## Ir3Al3Si (#166)
HSE06 hybrid DFT results
volume: 14.5 Å³/atom

## ordered In0.75Ga0.25As (#139), under biaxial strain of +0.8% in the (001) plane
PET-OMat-S (machine-learned potential) results
volume: 23.2 Å³/atom

## ordered In0.25Ga0.75P0.5As0.5 (#8)
MACE-MPA-0 (machine-learned potential) results
volume: 23.6 Å³/atom

## NbMoCu2Al4 (#21)
r²SCAN+SOC results
volume: 14.6 Å³/atom

## TaNb2Ni2Al7 (#8), pressure: 16 GPa
r2SCAN meta-GGA results
volume: 13.7 Å³/atom

## SnTe3 (P4/nmm)
SG4 results
volume: 30.4 Å³/atom

## CH6N3O4Re (#2), pressure: 2 GPa
rVV10 results
volume: 9.4 Å³/atom
experiment: CH6N3O4Re (P-1) at ambient pressure: volume 10.30 Å³/atom (100 K, diffraction)

## Ta2W3Ti2 (#166)
EAM (force field) results
volume: 16.9 Å³/atom

## ordered Cu2HgSi0.5Ge0.5S2Se2 (#1), pressure: 4 GPa
DFT (PBEsol) results
volume: 19.8 Å³/atom

## Be2Zn3S5 (#160)
r2SCAN meta-GGA results
volume: 17.5 Å³/atom

## Li2ZnSn (F-43m)
DFT-LDA results
volume: 15.8 Å³/atom
experiment: Li2ZnSn (Fm-3m): volume 18.38 Å³/atom (diffraction)

## CuCNS (#186), -0.8% [1-100] uniaxial strain
DFT (PBEsol) results
volume: 16.6 Å³/atom
experiment: unstrained CuCNS (Pbca): volume 16.53 Å³/atom (diffraction)

## W2AlPt (#47)
MACE-MPA-0 (machine-learned potential) results
volume: 15.4 Å³/atom

## Br (I4/mmm)
rev-vdW-DF2 results
volume: 28.3 Å³/atom
experiment: Br (Cmce): volume 31.89 Å³/atom (5 K, diffraction)

## PtTe2 (P63mc)
rev-vdW-DF2 results
volume: 26.3 Å³/atom
experiment: PtTe2 (P-3m1): volume 24.43 Å³/atom (diffraction)

## PdPbI6 (#166), under biaxial strain of +0.75% in the (0001) plane
PET-MAD-S 1.6 (machine-learned potential) results
volume: 41.2 Å³/atom